Simulation summary

Within DFT (r2SCAN), gamma-titanium aluminide (space group P4/mmm, #123) is found to have a formation enthalpy of -0.45 eV atom⁻¹. In experiments on it, the formation enthalpy is -72.7 kJ/mol.